Computed values

Within PET-OMAD-S (machine-learned potential), ordered SnS$_{0.25}$Se$_{0.75}$ (R$\bar{3}$m) (-3.6% uniaxial strain along [1-100]) (remark: without LO-TO splitting) is found to have a top zone-centre optical mode of 196 1/cm.
Within CHGNet 0.3.0 (machine-learned potential), BaOsO$_{3}$ (Pm$\bar{3}$m) (at 16 GPa) (remark: without LO-TO splitting) is found to have a top zone-centre optical mode of 585 1/cm.
In experiments on unstrained SiC (3C (zinc blende), F-43m), the highest zone-centre phonon is 797.5 cm⁻¹ (292 K, FTIR reflectance). Within PBEsol, 27R-SiC (R3m) (+2% uniaxial strain along [0001]) (remark: without LO-TO splitting) is found to have a top zone-centre optical mode of 909 1/cm.
Within HSE12s, SrCa$_{2}$Si (P4/mmm) (remark: without LO-TO splitting) is found to have a top zone-centre optical mode of 211 1/cm.
Within r2SCAN, monoclinic InGaAl4P2As4 (Cm) (on the lattice of InGaAl4P2Sb4) (remark: without LO-TO splitting) is found to have a top zone-centre optical mode of 344 1/cm.
InAl$_{4}$As$_{4}$Sb (R3m) was studied in r2SCAN (remark: without LO-TO splitting), where its top zone-centre optical mode equals 381 1/cm.
Within r2SCAN, BaAuSn (P63/mmc) (remark: without LO-TO splitting) is found to have a top zone-centre optical mode of 150 1/cm.
SrIrGe$_{2}$ (R$\bar{3}$m) was studied in LDA (remark: without LO-TO splitting), where its top zone-centre optical mode equals 208 1/cm.